r2SCAN run on Si27As4 [I-43m], (310) surface (remark: may be polar) finished: surface energy γ = 1.51 J m⁻²
r²SCAN+rVV10 run on PdMgO3 [P-31c, No. 163] finished: density = 5.65 g/cm3, E_hull (compound itself excluded from the hull) = 58 meV/atom, crystal binding energy relative to isolated atoms = 4.46 eV/atom
HSE06 run on NbSr2Li3P4 [P-3m1, No. 164] finished: mean atomic volume = 22.1 Å³ per atom
DD-r²SCANH with spin-orbit coupling run on Be3CdSe4 [Pmn21, No. 31] finished: bandgap difference (lowest direct − fundamental, DD-r2SCANH) = 0.00 eV
r2SCAN run on Ta7LuO19 [P-6c2, No. 188], (10-12) facet finished: surface energy γ = 1.25 J m⁻²
PBEsol+U run on U2PdS4 [Fdd2, No. 43] finished: static dielectric constant κ = 27.5
optB88-vdW run on Bi2GeTe4 [R-3m, No. 166] finished: calculated min. direct gap = 0.58 eV; vs expt.: band gap 0.2 eV
r²SCAN+U run on MgCu2O4 [P2/m, No. 10] finished: bulk modulus B = 54 GPa
r2SCAN run on SnMg6Ca3GeSi3 [P4mm, No. 99] finished: density = 2.78 g/cm3, E_hull (compound itself excluded from the hull) = 30 meV/atom, crystal binding energy relative to isolated atoms = 3.12 eV/atom, DOS at the Fermi level = 0.15 per eV per atom
r²SCAN+U run on Mn3Ag4O8 [R-3m, No. 166] finished: E_form = -1.17 eV/atom
r2SCAN run on Sc2NF3 [R-3m, No. 166] finished: mean atomic volume = 11.4 Å³ per atom
Boltzmann equation in r²SCAN run on AlSbO4 (aluminium antimonate) [Cmmm, No. 65], temperature: 300, grain: 20 finished: average lattice thermal conductivity at room temperature from the Boltzmann transport equation with r2SCAN = 43.90 W/mK, smallest eigenvalue of the κL tensor at room temperature (r2SCAN-BTE) = 27.70 W/mK, r2SCAN Boltzmann-transport lattice thermal conductivity anisotropy (highest/lowest direction) at room temperature = 2.11, mean relative spectral width of the phonon modes at room temperature from Boltzmann transport theory at the r²SCAN level = 0.76 %, coherence fraction κC/(κP + κC) at room temperature from r2SCAN BTE calculations = 0.62 %, r2SCAN orientationally averaged lattice thermal conductivity κ_lat for 20 nm grains at room temperature = 12.5 W/mK
r²SCAN with the coupling to phonons run on Mg2BC [R3m, No. 160], spin-orbit: if heavy finished: Sommerfeld coefficient γ (r2SCAN, SOC-corrected where applicable) = 3.50 mJ/(mol K²)
r²SCAN+U run on monoclinic neodymium dititanate [P21, No. 4] finished: mean atomic volume = 12.4 Å³ per atom; vs expt.: volume 12.25 Å³/atom (diffraction)
r2SCAN run on MgDyB4 [Cmmm, No. 65] finished: ρel-ph (T = 300 K, lowest-resistivity direction) = 5.37 μΩ cm, resistivity anisotropy ρ_max/ρ_min = 4.23, Ziman resistivity ρe-ph at T = 77 K (r²SCAN) = 0.73 μΩ cm, temperature coefficient of the phonon-limited resistivity at room temperature in r2SCAN = 0.537 % per K, Drude relaxation time at room temperature (r2SCAN) = 23.5 fs, unscreened plasma frequency ωp from the r²SCAN functional = 4.48 eV
r²SCAN+rVV10 run on In6Te5 [R-3m, No. 166] finished: E_form = -0.33 eV/atom